Simulation summary

We ran PBEsol+SOC on hexagonal close-packed Ru (0001) (17.2 Å thick film) and found that its vacuum work function is 5.11 eV. In experiments on it, the work function is 5.4 eV ((0001) face).